{"compound": "rock-salt CaSe", "space_group": "Fm-3m", "method": "GGA-PBEsol", "mass per unit volume [g/cm3]": 3.898, "average nearest-neighbor distance ⟨dNN⟩ [Å]": 2.938, "cell length a [Å]": 5.876, "average Ca-site bond length (6 nearest neighbors) [Å]": 2.938, "measured": "density = 3.8 g/cm³, a = 5.92 Å (cF8)"}
{"compound": "Li", "space_group": "Im-3m", "method": "GGA-PBEsol", "density of electronic states g(E) within roughly 0.2 eV on either side of the Fermi level [states/eV per atom]": 0.480, "⟨vF⟩ [10⁵ m/s]": 8.370, "Drude plasma energy ħω_p averaged over directions [eV]": 6.721, "orientation-averaged ρλ product [10⁻¹⁶ Ω m²]": 9.411, "measured": "plasma energy = 6.4 eV (Drude fit to optical data)"}
{"compound": "intermetallic CdAuSn", "space_group": "P6_3/mmc", "method": "GGA-PBEsol", "lowest q = 0 optical phonon frequency ν_opt (minus sign if imaginary) [cm⁻¹]": 26.49}
{"compound": "CdCl2", "space_group": "R-3m", "method": "PBE+D4", "mean atomic volume [A^3/atom]": 25.4, "measured": "volume = 24.94 Å³/atom (diffraction)"}
{"compound": "wurtzite zinc monosulfide", "space_group": "P6_3mc", "system": "+1% equibiaxial strain in (0001)", "method": "GGA-PBEsol", "electron band mass [m_e]": 0.17, "measured": "unstrained ZnS (P63mc): electron mass = 0.28 m_e (experimental value quoted from Madelung's 1992 compilation)"}
{"compound": "InGaSb2", "space_group": "P4/mmm", "method": "MACE-MPA-0 (machine-learned potential)", "elastic constant C44 [GPa]": 8.65, "Poisson's ratio (Voigt–Reuss–Hill average)": 0.330, "isotropic aggregate VP [km s⁻¹]": 3.295, "aggregate shear-wave velocity VS [km s⁻¹]": 1.659, "θD from elastic constants [K]": 185.9}
{"compound": "Heusler HfPd2Al", "space_group": "Fm-3m", "system": "at 8 GPa", "method": "r2SCAN meta-GGA", "density of electronic states g(E) within roughly 0.2 eV on either side of the Fermi level [states/eV per atom]": 0.540, "⟨vF⟩ [10⁵ m/s]": 4.896}
{"compound": "intermetallic Be5Pd", "space_group": "F-43m", "method": "GGA-PBEsol", "mass per unit volume [g/cm3]": 4.770, "average nearest-neighbor distance ⟨dNN⟩ [Å]": 2.224, "cell length a [Å]": 5.953, "average Pd-site bond length (16 nearest neighbors) [Å]": 2.495, "measured": "a = 5.969 Å (Be5Pd type); Be5Pd (phase not stated): density = 4.67 g/cm³ (X-ray density)"}
{"compound": "hafnium molybdenum nitride Hf3MoN4", "space_group": "P-6m2", "method": "GGA-PBEsol", "theoretical energy band gap [eV]": 0.00}
{"compound": "intermetallic LaZn", "space_group": "Pm-3m", "system": "at 2 gigapascals", "method": "GGA-PBEsol", "cell length a [Å]": 3.645, "mass per unit volume [g/cm3]": 7.003, "average nearest-neighbor distance ⟨dNN⟩ [Å]": 3.157, "minimum first-shell distance around La [Å]": 3.157, "d_max from La to its first coordination shell [Å]": 3.157, "relative volume variation [%]": -3.429, "measured": "LaZn (Pm-3m) at ambient pressure: a = 3.76 Å (diffraction)"}
{"compound": "TiGeSb", "space_group": "P4/nmm", "method": "r2SCAN meta-GGA", "mean atomic volume [A^3/atom]": 18.8, "measured": "volume = 18.76 Å³/atom (295 K, diffraction)"}
{"compound": "lithium metatantalate", "space_group": "P6_322", "method": "PBE0@PBE", "theoretical energy band gap [eV]": 5.79, "measured": "LiTaO3 (R3c): band gap = 4.7 eV"}
{"compound": "NaCl-type yttrium monosulphide", "system": "at 0.5 gigapascals", "method": "GGA-PBE", "density of electronic states g(E) within roughly 0.2 eV on either side of the Fermi level [states/eV per atom]": 0.443, "⟨vF⟩ [10⁵ m/s]": 9.024}
{"compound": "rock-salt BaTe", "space_group": "Fm-3m", "system": "+0.75% uniaxial strain along [110]", "method": "rSCAN", "remark": "doubtful", "electron band mass [m_e]": 0.37}
{"compound": "antiperovskite Sr3NSb", "space_group": "Pm-3m", "system": "+1.6% equibiaxial strain in (111)", "method": "DFT-LDA", "energy relative to the unstrained structure [meV/atom]": 5.022, "average in-plane stress (σxx + σyy)/2 (tensile > 0) [GPa]": 1.869}
{"compound": "AlB2-type molybdenum diboride", "method": "GGA-PBEsol", "cell length a [Å]": 3.019, "c-axis lattice parameter [Å]": 3.282, "mass per unit volume [g/cm3]": 7.535, "average nearest-neighbor distance ⟨dNN⟩ [Å]": 1.960, "mean interatomic distance between molybdenum and its 12 nearest neighbouring atoms [Å]": 2.394, "measured": "a = 3.05, c = 3.11 Å (C32), density = 7.78 g/cm³ (hexagonal, theoretical density)"}
{"compound": "GaAl2Sb2As", "space_group": "I-4m2", "method": "PET-OMAD-S (machine-learned potential)", "mean atomic volume [A^3/atom]": 26.7}
{"compound": "niobium iron ruthenium antimonide Nb2FeRuSb2", "space_group": "P-4m2", "method": "PET-OMAD-S (machine-learned potential)", "Voigt–Reuss–Hill shear modulus [GPa]": 68.30, "isotropic Young's modulus in the Voigt–Reuss–Hill (VRH) scheme [GPa]": 181.0, "maximum zone-centre vibrational frequency of the computational cell [cm⁻¹]": 278.6, "excess enthalpy over a mechanical mixture of F-43m NbFeSb and F-43m NbRuSb [meV/atom]": 12.30, "Poisson's ratio (Voigt–Reuss–Hill average)": 0.325, "isotropic aggregate VP [km s⁻¹]": 5.419}
{"compound": "hafnium tantalum carbide HfTaC2", "space_group": "P4/mmm", "system": "(1+1) SL", "method": "r2SCAN meta-GGA", "intrinsic resistivity at 300 K [μΩ cm]": 18.1}
{"compound": "potassium yttrium sulfide KYS2", "space_group": "R-3m", "method": "WC", "Voigt–Reuss–Hill shear modulus [GPa]": 30.41, "isotropic Young's modulus in the Voigt–Reuss–Hill (VRH) scheme [GPa]": 75.00, "elastic constant C11 [GPa]": 97.82, "elastic constant C12 [GPa]": 25.73, "elastic constant C13 [GPa]": 24.97}
{"compound": "magnesium silver palladium antimonide Mg4AgPd3Sb4", "space_group": "P-43m", "method": "PET-OMAD-S (machine-learned potential)", "Voigt–Reuss–Hill shear modulus [GPa]": 27.40, "isotropic Young's modulus in the Voigt–Reuss–Hill (VRH) scheme [GPa]": 73.57, "maximum zone-centre vibrational frequency of the computational cell [cm⁻¹]": 227.3, "excess enthalpy over a mechanical mixture of F-43m MgPdSb and F-43m MgAgSb [meV/atom]": -3.667, "Poisson's ratio (Voigt–Reuss–Hill average)": 0.342, "isotropic aggregate VP [km s⁻¹]": 4.140}
{"compound": "alpha-beryllium monoxide", "method": "GGA-PBEsol", "theoretical energy band gap [eV]": 7.51, "measured": "band gap = 10.63 eV (wurtzite, 77 K, direct)"}
{"compound": "B3As2Sb", "space_group": "P3m1", "method": "HSE06 hybrid DFT", "theoretical direct band gap [eV]": 2.372}
{"compound": "ordered PtTe0.25S0.75", "space_group": "I-42m", "method": "DFT-LDA", "remark": "doubtful: the gap is so narrow that the bands may be inverted", "electron band mass [m_e]": 0.88}
{"compound": "barium mercury oxide BaHgO2", "space_group": "R-3m", "method": "GLLB-SC", "theoretical energy band gap [eV]": 4.54}
{"compound": "rhombohedral perovskite lanthanum aluminium oxide", "system": "at 4 gigapascals", "method": "SCAN", "theoretical energy band gap [eV]": 4.45, "measured": "LaAlO3 (R-3c) at ambient pressure: band gap = 5.6 eV (single crystal, optical measurement)"}
{"compound": "lanthanum nitride LaN2", "space_group": "Fm-3m", "method": "PET-MAD-S 1.6 (machine-learned potential)", "mean atomic volume [A^3/atom]": 15.9}
{"compound": "B3 beryllium telluride", "system": "at 2 gigapascals", "method": "GW (G0W0 from LDA)", "theoretical energy band gap [eV]": 2.68, "measured": "BeTe (zinc blende, F-43m) at ambient pressure: band gap = 2.8 eV (300 K, indirect, optical reflection)"}
{"compound": "indium aluminum phosphide In2AlP3", "space_group": "I-4m2", "method": "MS2", "theoretical energy band gap [eV]": 1.80}
{"compound": "intermetallic VNi2", "space_group": "Immm", "system": "using the VPt2 cell parameters", "method": "GGA-PBEsol", "average nearest-neighbor distance ⟨dNN⟩ [Å]": 2.689, "average Ni-site bond length (12 nearest neighbors) [Å]": 2.717}
{"compound": "intermetallic NiCuGa", "space_group": "P3m1", "method": "DFT-LDA", "density of electronic states g(E) within roughly 0.2 eV on either side of the Fermi level [states/eV per atom]": 0.542, "⟨vF⟩ [10⁵ m/s]": 4.917}
{"compound": "Ta", "space_group": "Im-3m", "system": "+2% biaxial strain in the (001) plane", "method": "GGA-PBEsol", "basal-plane ρλ [10⁻¹⁶ Ω m²]": 4.364, "bulk resistivity × MFP, c direction [10⁻¹⁶ Ω m²]": 3.924, "energy relative to the unstrained structure [meV/atom]": 10.22, "average in-plane stress (σxx + σyy)/2 (tensile > 0) [GPa]": 4.470}